Relaxed structures from a DFT study of N on O's site in La2O3 (Ia-3)

They can include metastable forms and reference structures, such as a clean host or a free molecule. Learned potentials proposed many of the starting structures, and made any amorphous part.

A periodic cell (La32NO47, net moment 1 μB), relaxed in DD-RSH-CAM with forces of up to 0.11 eV/Å left:
80
Lattice="0 0 -11.3787 0 11.3787 0 11.3787 0 0" pbc="T T T"
La 8.522 2.503 -11.372
La 11.372 5.7 -11.371
O 4.106 1.46 -10.227
O 7.262 4.228 -10.216
O 1.573 7.159 -10.222
O 9.803 9.916 -10.225
O 10.22 1.576 -9.921
O 1.16 4.108 -9.926
O 6.852 7.268 -9.921
O 4.528 9.796 -9.926
O 7.15 1.159 -9.809
O 4.223 4.523 -9.81
O 9.91 6.861 -9.798
O 1.465 10.219 -9.808
La 5.693 2.846 -8.886
La 0.002 8.533 -8.88
La 8.872 0 -8.542
La 2.506 5.693 -8.546
La 8.197 5.687 -8.538
La 3.188 11.372 -8.542
La 0.003 2.842 -8.2
La 5.69 8.531 -8.202
O 1.477 1.176 -7.271
O 9.919 4.521 -7.268
O 4.23 6.848 -7.279
O 7.157 10.208 -7.276
O 4.557 1.564 -7.18
O 6.852 4.108 -7.158
O 1.16 7.267 -7.158
O 10.214 9.79 -7.159
O 9.799 1.454 -6.869
O 1.592 4.235 -6.88
O 7.271 7.15 -6.861
O 4.114 9.91 -6.858
La 2.91 2.542 -5.745
La 8.537 3.177 -5.693
La 0.008 5.675 -5.686
La 5.7 5.694 -5.693
La 2.845 8.187 -5.698
La 8.531 8.864 -5.691
La 11.372 11.342 -5.717
La 5.699 11.373 -5.697
O 7.275 1.459 -4.527
O 4.127 4.233 -4.541
O 9.804 7.152 -4.535
O 1.584 9.889 -4.529
N 1.109 1.62 -4.253
O 10.184 4.132 -4.215
O 4.527 7.267 -4.231
O 6.852 9.794 -4.232
O 4.235 1.166 -4.127
O 7.149 4.525 -4.115
O 1.465 6.843 -4.116
O 9.91 10.197 -4.121
La 5.691 2.84 -3.187
La -0.001 8.527 -3.19
La 3.182 5.682 -2.851
La 8.86 5.701 -2.855
La 2.518 11.353 -2.863
La 8.202 11.375 -2.849
La 11.327 2.894 -2.459
La 5.689 8.528 -2.515
O 9.889 1.166 -1.554
O 1.459 4.556 -1.56
O 7.144 6.857 -1.582
O 4.222 10.209 -1.595
O 6.845 1.577 -1.467
O 4.525 4.109 -1.47
O 10.21 7.273 -1.465
O 1.171 9.796 -1.471
O 1.58 1.466 -1.212
O 9.771 4.245 -1.152
O 4.107 7.15 -1.169
O 7.264 9.916 -1.17
La 5.686 0 -0.013
La 11.377 -0.001 -0.015
La 2.842 3.183 -0.014
La 5.686 5.69 -0.004
La 8.531 8.199 -0.007
La 2.844 8.867 -0.007

A periodic cell (La32NO47, charge -1), relaxed in DD-RSH-CAM:
80
Lattice="0 0 -11.3787 0 11.3787 0 11.3787 0 0" pbc="T T T"
O 4.117 1.463 -10.224
O 7.263 4.225 -10.213
O 1.577 7.151 -10.227
O 9.797 9.909 -10.228
O 10.216 1.58 -9.923
O 1.158 4.112 -9.923
O 6.852 7.267 -9.917
O 4.534 9.793 -9.917
O 7.155 1.16 -9.805
O 4.225 4.524 -9.797
O 9.91 6.85 -9.801
O 1.467 10.207 -9.808
La 5.691 2.832 -8.875
La 11.377 8.537 -8.878
La 3.19 0 -8.538
La 2.5 5.693 -8.542
La 8.193 5.685 -8.537
La 8.88 11.373 -8.533
La -0.001 2.841 -8.202
La 5.687 8.531 -8.195
O 1.468 1.167 -7.332
O 9.911 4.532 -7.269
O 4.227 6.845 -7.275
O 7.149 10.208 -7.281
O 4.558 1.541 -7.18
O 6.851 4.107 -7.154
O 1.161 7.271 -7.158
O 10.183 9.766 -7.188
O 9.781 1.473 -6.879
O 1.57 4.247 -6.881
O 7.269 7.147 -6.859
O 4.11 9.903 -6.853
La 0.038 0.044 -5.667
La 5.692 0.004 -5.696
La 2.816 2.512 -5.677
La 8.543 3.182 -5.691
La 0.003 5.678 -5.686
La 5.689 5.685 -5.688
La 2.839 8.192 -5.691
La 8.547 8.875 -5.696
O 7.287 1.464 -4.53
O 4.126 4.239 -4.517
O 9.806 7.157 -4.537
O 1.582 9.879 -4.535
N 1.167 1.592 -4.239
O 10.177 4.149 -4.223
O 4.528 7.27 -4.23
O 6.854 9.795 -4.228
O 4.274 1.152 -4.113
O 7.147 4.528 -4.113
O 1.467 6.837 -4.113
O 9.906 10.198 -4.109
La 5.691 2.838 -3.19
La 0.004 8.542 -3.195
La 2.485 0.046 -2.884
La 8.206 11.374 -2.852
La 3.184 5.677 -2.847
La 8.873 5.691 -2.849
La 0.026 2.821 -2.545
La 5.688 8.537 -2.509
O 9.901 1.152 -1.572
O 1.474 4.544 -1.571
O 7.144 6.855 -1.576
O 4.252 10.195 -1.562
O 6.854 1.579 -1.468
O 4.534 4.105 -1.461
O 10.213 7.274 -1.468
O 1.153 9.792 -1.466
O 4.108 7.146 -1.165
O 7.278 9.913 -1.166
O 1.576 1.466 -1.112
O 9.76 4.255 -1.142
La 0.003 0.001 -0.012
La 8.542 2.505 -0.008
La 2.838 3.182 -0.004
La 5.686 5.686 0
La 11.373 5.683 -0.013
La 8.537 8.193 -0.006
La 2.842 8.88 -0.015
La 5.69 11.376 -0.011

A periodic cell (La32NO47, charge +1), relaxed in DD-RSH-CAM:
80
Lattice="0 0 -11.3787 0 11.3787 0 11.3787 0 0" pbc="T T T"
La 2.883 3.184 -11.376
La 5.729 5.665 -11.371
La 8.565 8.182 -11.359
La 5.695 11.367 -11.352
La 8.522 2.479 -11.345
La 0.03 5.707 -11.343
La 2.872 8.819 -11.328
La 0.012 11.327 -11.347
O 4.098 1.447 -10.2
O 7.295 4.211 -10.191
O 1.586 7.157 -10.188
O 9.852 9.872 -10.223
O 10.256 1.562 -9.943
O 1.184 4.092 -9.921
O 6.876 7.253 -9.91
O 4.529 9.791 -9.893
O 7.137 1.153 -9.814
O 4.259 4.515 -9.814
O 9.944 6.854 -9.765
O 1.48 10.2 -9.763
La 5.718 2.848 -8.861
La 0.016 8.538 -8.821
La 2.566 5.701 -8.552
La 8.829 11.326 -8.586
La 8.226 5.67 -8.504
La 3.173 11.366 -8.511
La 0.006 2.837 -8.187
La 5.704 8.517 -8.186
O 1.461 1.178 -7.181
O 9.966 4.517 -7.239
O 4.251 6.862 -7.239
O 7.142 10.19 -7.241
O 4.516 1.621 -7.141
O 6.878 4.091 -7.141
O 1.195 7.266 -7.125
O 10.217 9.853 -7.097
O 9.645 1.404 -7.05
O 1.692 4.258 -6.923
O 7.294 7.143 -6.844
O 4.121 9.923 -6.844
La 2.912 2.577 -5.783
La 11.177 0.163 -5.67
La 8.62 3.074 -5.69
La 0.109 5.677 -5.725
La 5.745 5.683 -5.676
La 2.869 8.226 -5.677
La 8.54 8.856 -5.675
La 5.693 11.361 -5.683
N 11.062 2.534 -4.699
O 7.238 1.437 -4.521
O 4.138 4.233 -4.544
O 9.838 7.072 -4.525
O 1.558 10.064 -4.48
O 10.475 3.868 -4.284
O 4.545 7.281 -4.211
O 6.844 9.792 -4.215
O 4.096 1.202 -4.123
O 7.237 4.492 -4.085
O 1.498 6.892 -4.115
O 9.885 10.197 -4.095
La 5.699 2.844 -3.19
La 0.01 8.548 -3.196
La 3.204 5.695 -2.833
La 8.873 5.71 -2.807
La 2.625 11.241 -2.751
La 8.194 11.373 -2.819
La 5.732 8.501 -2.496
La 11.337 2.817 -2.304
O 7.213 6.82 -1.6
O 4.25 10.17 -1.575
O 9.896 1.103 -1.493
O 6.835 1.568 -1.459
O 4.552 4.107 -1.47
O 1.497 4.551 -1.538
O 10.231 7.265 -1.463
O 1.222 9.739 -1.436
O 1.623 1.422 -1.27
O 9.787 4.223 -1.164
O 4.15 7.133 -1.142
O 7.278 9.896 -1.136
